Calculated properties

When Ti3Al3C5 in P63/mmc (+2% biaxial strain in the (0001) plane, other dimensions held) is calculated with r2SCAN meta-GGA, the mean NN distance is 2.083 Å, the shortest Al–neighbor distance in the first coordination shell is 1.892 Å and the distance from Al to its farthest first-shell neighbor is 2.041 Å.

When Pb3C2Ge in P3m1, #156 (+1.5% uniaxial strain along [0001]) is calculated with PW91, the density of states within about 0.2 eV of the Fermi energy is 0.245 states/eV per atom.

When MgGeSi2N4 in I-4, #82 is calculated with DFT-LDA (remark: doubtful), the density of states within about 0.2 eV of the Fermi energy is 0.055 states/eV per atom.

We ran DFT (PBEsol) on Ga6SbBi5 in Cm, #8 (-3% uniaxial strain along [010]) and found that its distance from Bi to its farthest first-shell neighbor is 2.744 Å and its average Poisson strain is 0.835 %.

Experiment gives unstrained Si3N4 (P31c) an optical gap of 5.6 eV (powder, diffuse reflectance edge). When alpha-silicon nitride (-0.5% biaxial strain in the (0001) plane) is calculated with LAK, the theoretical minimum direct band gap is 5.910 eV.

When ordered Mg0.125Cd0.25Zn0.625Te in P3m1, #156 is calculated with DFT (PBE), the cell volume per atom is 31.5 Å3/atom.

We ran DFT-LDA on BaSnN2C2S2Cl2 in Pm and found that its theoretical minimum direct band gap is 2.683 eV.

We ran PET-OMat-S (machine-learned potential) on MnFeNi6 in P4/mmm, #123 (-1.5% biaxial strain in the (110) plane) and found that its cell volume per atom is 10.9 Å3/atom.